Computed values

CuV2O6 (space group P-1, No. 2) by r²SCAN+U => bulk modulus 43 GPa
Sc4AsS2 (space group Cmcm) by DFT (r2SCAN) => bulk modulus 98 GPa
SrZn2O3 (space group Cmc2_1, No. 36) by r²SCAN+rVV10 => bulk modulus 116 GPa
ScTe3 (space group Cmcm, No. 63) by r²SCAN+D4 => bulk modulus 45 GPa
2H-MoS2 by r²SCAN+rVV10 => bulk modulus 58 GPa; vs lab value: bulk modulus 53.4 GPa (powder, energy-dispersive synchrotron XRD in a diamond anvil cell)
RbCd4As3 (space group R-3m) by DFT (r2SCAN) => bulk modulus 39 GPa
Sr4PI5 (space group C2/m, No. 12) by DFT (r2SCAN) => bulk modulus 17 GPa
In2BiAs (space group I-42d, No. 122) by r²SCAN+rVV10 => bulk modulus 48 GPa
Nb2Be3Si (space group Fmmm, No. 69) by DFT (r2SCAN) => bulk modulus 177 GPa
alpha-VIr (space group Cmmm) by DFT (r2SCAN) => bulk modulus 280 GPa
Tl2HfO3 (space group P2_1/m, No. 11) by r²SCAN+rVV10 => bulk modulus 38 GPa
V3W4Mo4 (space group C2/m, No. 12) by DFT (r2SCAN) => bulk modulus 271 GPa